With OFR2, we obtain for Au8In2SnPbSb4 (space group Cmmm) (shear strain of +1.5% between the [100] and [010] directions) a density of states N(E) averaged over approximately EF ± 0.4 eV of 0.436 states/eV per atom.
Calculations on Fe10MnCo (space group P-1) with HSE06 yield a density of states N(E) averaged over approximately EF ± 0.4 eV of 0.383 states/eV per atom, a spin polarization near EF of -41.77 % and a largest single-site spin moment (m_max) of 3.935 μB.
With PBEsol, we obtain for AgFe2GaTe4 (space group Fmm2) (remark: not the ground state) a density of states N(E) averaged over approximately EF ± 0.4 eV of 0.977 states/eV per atom, a spin polarization near EF of -54.69 % and a largest single-site spin moment (m_max) of 2.934 μB.
Calculations on OsP (space group Pnma) with PBEsol yield a density of states N(E) averaged over approximately EF ± 0.4 eV of 0.644 states/eV per atom.
With OFR2, we obtain for TiVB2 (space group P2_1/c) a density of states N(E) averaged over approximately EF ± 0.4 eV of 0.425 states/eV per atom.
With PBEsol, we obtain for MnW3Co8 (space group P-4m2) a density of states N(E) averaged over approximately EF ± 0.4 eV of 1.460 states/eV per atom, a spin polarization near EF of -20.09 % and a largest single-site spin moment (m_max) of 2.800 μB.
With PBEsol, we obtain for Si5C (space group P2/m) a density of states N(E) averaged over approximately EF ± 0.4 eV of 0.138 states/eV per atom.
With r²SCAN+rVV10, we obtain for Re4S2Te3Se3 (space group Pm) a density of states N(E) averaged over approximately EF ± 0.4 eV of 0.283 states/eV per atom, a G_Hill of 30.95 GPa, a Young's modulus (Voigt–Reuss–Hill average) of 76.89 GPa and an isotropic Poisson ratio (VRH) of 0.242.
Calculations on Fe4CoPt3B4 (space group Amm2) with PBEsol yield a density of states N(E) averaged over approximately EF ± 0.4 eV of 0.714 states/eV per atom, a spin polarization near EF of -39.51 % and a largest single-site spin moment (m_max) of 2.550 μB.
With HSE06, we obtain for Pt16BiSb (space group C2/m) a density of states N(E) averaged over approximately EF ± 0.4 eV of 0.736 states/eV per atom.
With rev-vdW-DF2, we obtain for WNbSeTe3 (space group P3m1) (shear strain of +0.75% between the [1-100] and [11-20] directions) a density of states N(E) averaged over approximately EF ± 0.4 eV of 0.513 states/eV per atom, a total energy per atom referenced to zero strain of 0.084 meV per atom and a stress in shear of 0.183 GPa.
With rev-vdW-DF2, we obtain for TiSn2Te6 (space group R-3) (R-3 ordering, 33% unlike pairs) a density of states N(E) averaged over approximately EF ± 0.4 eV of 0.591 states/eV per atom and an energy measured from that of the R-3 ordering with an unlike-pair fraction of 67% of 1.321 meV per atom.
Calculations on SrLa2Pd9 (space group R-3m) (under 4 GPa pressure) with r²SCAN yield a density of states N(E) averaged over approximately EF ± 0.4 eV of 0.496 states/eV per atom.
With WC, we obtain for Zr8In4Al3Ga (space group I4/mmm) a density of states N(E) averaged over approximately EF ± 0.4 eV of 0.649 states/eV per atom.
With PBEsol, we obtain for Co2Pd5Ni5 (space group C2/m) a density of states N(E) averaged over approximately EF ± 0.4 eV of 1.288 states/eV per atom, a spin polarization near EF of -58.74 % and a largest single-site spin moment (m_max) of 1.928 μB.
Calculations on D024 TiPt3 (space group P63/mmc) with r²SCAN-L (remark: doubtful: the average over energy may be far from the value at the Fermi level itself, and can even change the other way) yield a density of states N(E) averaged over approximately EF ± 0.4 eV of 0.567 states/eV per atom.
With r²SCAN, we obtain for YbMnSb2 (space group P4/nmm) (spins up-down-up-down) (remark: 4f moments left out) a density of states N(E) averaged over approximately EF ± 0.4 eV of 0.542 states/eV per atom and a largest single-site spin moment (m_max) of 3.951 μB. When YbMnSb2 (orthorhombic Pnma) is measured, the ordered moment is 3.17 μB (single crystal, for Mn, single-crystal neutron diffraction).
With HSE06+D3(BJ), we obtain for GeSn3S5Te3 (space group P3m1) (fixed ZrSn3S5Te3 cell) a density of states N(E) averaged over approximately EF ± 0.4 eV of 0.200 states/eV per atom.
Calculations on PtAsS (space group P2_13) with WC yield a density of states N(E) averaged over approximately EF ± 0.4 eV of 0.471 states/eV per atom.
Calculations on Pd3Pt3Si8 (space group P2/m) (fixed Pd3Pt3Ge8 cell) with r²SCAN (remark: doubtful: the cells may differ in a second way, such as a distortion that only some of them made, so their differences needn't come from the stated change) yield a density of states N(E) averaged over approximately EF ± 0.4 eV of 0.331 states/eV per atom.
Calculations on Ni12AlP3 (space group P4/mmm) (-0.8% isotropic strain within the (100) plane) with HISS yield a density of states N(E) averaged over approximately EF ± 0.4 eV of 0.346 states/eV per atom, a total energy per atom referenced to zero strain of 1.428 meV per atom and an avg. in-plane stress (+ = tension) of -2.791 GPa.
Calculations on Ru2PdNi3GeSi2 (space group Amm2) (Amm2 order with 33% unlike pairs) with SOGGA yield a density of states N(E) averaged over approximately EF ± 0.4 eV of 0.564 states/eV per atom.
Calculations on TiWS2Se2 (space group P-3m1) (on the lattice of NbWS2Se2) with r²SCAN+D3(BJ)-ATM yield a density of states N(E) averaged over approximately EF ± 0.4 eV of 0.251 states/eV per atom.
Calculations on GaB5P6 (space group P3m1) (+3% isotropic strain within the (10-10) plane) with PBEsol yield a density of states N(E) averaged over approximately EF ± 0.4 eV of 0.106 states/eV per atom, a total energy per atom referenced to zero strain of 23.64 meV per atom and an avg. in-plane stress (+ = tension) of 9.779 GPa.
With PBEsol, we obtain for Co5Pd2Ni5 (space group C2/m) (-1% isotropic strain within the (010) plane) a density of states N(E) averaged over approximately EF ± 0.4 eV of 1.152 states/eV per atom, a spin polarization near EF of -65.98 %, a largest single-site spin moment (m_max) of 1.733 μB, a total energy per atom referenced to zero strain of 2.148 meV per atom and an avg. in-plane stress (+ = tension) of -3.066 GPa.
With r²SCAN, we obtain for ScTi2Cr3 (space group P4/mmm) (+2.4% biaxial strain in the (001) plane) (remark: doubtful) a density of states N(E) averaged over approximately EF ± 0.4 eV of 0.755 states/eV per atom, a spin polarization near EF of -45.54 % and a largest single-site spin moment (m_max) of 3.486 μB.
With LDA, we obtain for InAlBSb3 (space group P1) (Cm ordering, 71% unlike pairs) a density of states N(E) averaged over approximately EF ± 0.4 eV of 0.057 states/eV per atom.
With TM, we obtain for TiZnCu (space group P6/mmm) a density of states N(E) averaged over approximately EF ± 0.4 eV of 0.554 states/eV per atom.
With r²SCAN, we obtain for Pt2NiCu9 (space group Cmmm) (+3% isotropic strain within the (001) plane) a density of states N(E) averaged over approximately EF ± 0.4 eV of 0.522 states/eV per atom, a total energy per atom referenced to zero strain of 6.814 meV per atom and an avg. in-plane stress (+ = tension) of 2.900 GPa.
Calculations on Mn3Co2IrSi6 (space group C2/m) with HSE12s yield a density of states N(E) averaged over approximately EF ± 0.4 eV of 0.128 states/eV per atom.
Calculations on Ba2YAuO6 (space group P4/mmm) (P4/mmm ordering, 67% unlike pairs) with r²SCAN (remark: doubtful) yield a density of states N(E) averaged over approximately EF ± 0.4 eV of 0.667 states/eV per atom.
Calculations on TlCoF3 (space group P4/mmm) with PBEsol (remark: doubtful: it relaxed to a cell whose proportions differ from the given one's by over 8%) yield a density of states N(E) averaged over approximately EF ± 0.4 eV of 0.703 states/eV per atom and a largest single-site spin moment (m_max) of 2.536 μB.